Simulation summary

1. MnAl in No. 74, no spin: optB86b-vdW (remark: doubtful: it includes the strain energy of another functional's geometry) energy difference ΔE with respect to the ferromagnetically initialised state 115.7 meV per Mn atom
2. Cu2CdGeS3Se in Cm: HSE Debye temperature from elastic constants 293.2 K
3. Ta2Au9Ni in P4/mmm: SevenNet-0 (machine-learned potential) volume per atom 17.4 A^3/atom
4. In$_{5}$Sn$_{2}$ in No. 12: r²SCAN (remark: doubtful) mean density of states in a window of roughly ±0.2 eV centred on E$_{F}$ 0.436 states/eV per atom
5. BaYCuTe$_{3}$ in No. 63: WC formation energy -1.25 eV per atom
6. BaPbHfNbO$_{6}$ in No. 129: MACE-MPA-0 (machine-learned potential) volume per atom 14.4 A^3/atom
7. C$_{5}$H$_{5}$NO$_{3}$S in No. 14: HSE06+D3(BJ) electron effective mass 2.15 m_0
8. V$_{4}$Zr in No. 87: PET-OMat-S (machine-learned potential) incompressibility 131 GPa
9. Pd4Al in I4/m: AM05 (remark: doubtful: it includes the strain energy of another functional's geometry) formation energy -0.51 eV per atom
10. LiTiIrSn in F-43m: HSE (remark: without LO-TO splitting) highest Γ-point phonon frequency 414 1/cm
11. ordered Sn$_{0.5}$Si$_{0.5}$As in No. 122: optB88-vdW mean density of states in a window of roughly ±0.2 eV centred on E$_{F}$ 0.103 states/eV per atom
12. Y3RuSn3Ge2 in P-62m, -1.5% uniaxial strain along [1-100]: PET-OMat-S (machine-learned potential) energy difference ΔE with respect to the unstrained lattice 0.237 meV/atom, tension-positive uniaxial stress -0.313 GPa
13. Sr2MnMoO6 in I4/m: GGA-PBEsol (remark: doubtful) lattice constant a 5.469 Å, lattice parameter c 7.757 Å, volumetric mass density 6.042 g/cc, mean distance to the closest neighbouring atom 2.072 Å [experimental value: Sr2MnMoO6 ((NH4)3FeF6 type, Fm-3m): density = 5.516 g/cm³ (X-ray density)]
14. ScHfNi$_{4}$Al$_{2}$ in No. 187: HSEsol calculated band gap 0.00 eV
15. trirutile-type MgTa$_{2}$O$_{6}$, +3% uniaxial strain along [110], other dimensions held: DD-RSH-CAM calculated direct gap E$_{g}$,dir 5.366 eV [experimental value: MgTa2O6 (P42/mnm): optical gap = 4.28 eV (at an unstated temperature, from the absorption edge in transmission, on a single crystal)]
16. Ir$_{2}$CuZn$_{5}$ in No. 139: r²SCAN mean density of states in a window of roughly ±0.2 eV centred on E$_{F}$ 0.359 states/eV per atom
17. ScTaMn4 in P4/mmm: OFR2 (remark: doubtful) mean density of states in a window of roughly ±0.2 eV centred on E$_{F}$ 1.008 states/eV per atom, spin polarization P close to the Fermi level 16.81 %, largest on-site spin moment 2.506 μB
18. PtCo$_{4}$Ni$_{3}$ in No. 25, +2% biaxial strain in the (010) plane: HISS (remark: doubtful: the cells may be in different spin or electronic states, so their differences needn't come from the stated change) net magnetic moment μ 1.39 Bohr magnetons per atom
19. In$_{2}$CS in No. 122: HSE formation energy 0.09 eV per atom
20. PbGe$_{3}$ in No. 115: LDA incompressibility 55 GPa
21. Cu3AgHf2S4Se2 in P1: GGA-PBEsol hole effective mass m$_{h}$* harmonically averaged over directions 0.693 m_0
22. Sc$_{3}$AsS$_{3}$ in No. 11: GGA-PBEsol incompressibility 81 GPa
23. LaNiNb$_{2}$O$_{7}$Br in No. 123: r²SCAN formation energy -2.71 eV per atom
24. CaLaIrZn in Amm2: PET-OMat-S (machine-learned potential) formation energy -0.51 eV per atom